DFT results

- AuBa2Pd3Sn4 (space group P-4m2), neutral gold-on-palladium antisite (AuPd) (4-fold site), 30-atom simulation cell: DFT-r2SCAN mean outward displacement of first-shell atoms from the defect site 0.066 Å, max. displacement of host atoms 0.069 Å
- Ga3In3P4Sb2 (space group P1), neutral antimony-on-gallium antisite (SbGa) (next to 1 In, 1 P and 2 Sb), 36-atom simulation cell: DFT-r2SCAN mean outward displacement of first-shell atoms from the defect site 0.379 Å, max. displacement of host atoms 1.019 Å
- CsNa2RbSe2 (space group P4mm), neutral sodium-on-rubidium antisite (NaRb), 24-atom simulation cell: DFT-r2SCAN mean outward displacement of first-shell atoms from the defect site 0.007 Å, max. displacement of host atoms 0.189 Å
- SSeW (space group Pnma): HSE06+D3(BJ) calculated maximum gap around the Fermi energy 1.541 eV, calculated E_LUMO − E_HOMO 1.541 eV [experiment: SSeW (P3m1): optical gap = 1.84 eV (film, 1 layer, photoluminescence band centre)]
- PrC3O6H3 (space group R3m): DFT-PBEsol maximum spin magnetic moment on a single atom 1.912 μB
- Mo3Sb (space group Pm-3n): DFT-r2SCAN calculated bandgap energy 0.00 eV
- Ti4Sb4TeSe3 (space group C2): DFT-r2SCAN formation energy from the elements -0.70 eV per atom
- SrMnCr2O8 (space group P-3): r²SCAN+rVV10 (remark: not the ground state) calculated maximum gap around the Fermi energy 1.078 eV, calculated E_LUMO − E_HOMO 1.078 eV
- Hg2S3TeZn2 (11-20) (space group P3m1), t_film = 6.1 Å: MACE-MPA-0 (machine-learned potential) surface energy per unit area 0.11 J m-2
- α-iron disilicide: OFR2 electronic density of states near the Fermi level (within about 0.4 eV) 0.409 states/eV per atom
- Ag2CrO2 (10-10) (space group P-3m1), t_film = 7.6 Å: DFT-PBEsol surface energy per unit area 1.17 J m-2
- B6NbV4 (space group Cmmm), vanadium-site molybdenum (Mo_V) (site 2 of 2), 1 in every 16 substituted: MACE-MPA-0 (machine-learned potential) substitutional energy 0.53 eV